Simulation summary

formula, symmetry, system, experiment, theory, volume per atom [Å^3/atom]
Al3Pt2, No. 164, -, -, MEAM (force field), 16.2
Au3Cu2La2, No. 12, at a pressure of 2 GPa, -, SG4, 19.7
NbS, No. 187, -0.75% [1-100] uniaxial strain, unstrained NbS (P-6m2): volume = 15.55 Å³/atom (diffraction), HSE06 hybrid DFT, 15.2
Al2Cu2Hf2IrPt, No. 99, -, -, DFT (PBEsol), 15.4
Co4AgNi, P-6m2, -, -, MACE-MPA-0 (machine-learned potential), 12.2
GdGeRu2Si, No. 107, -, -, DFT (PBEsol), 16.9
AgScTe2, I-42d, -, -, DFT (PBEsol), 32.7
W4CoGaS8, F-43m, -, -, MACE-MPA-0 (machine-learned potential), 17.3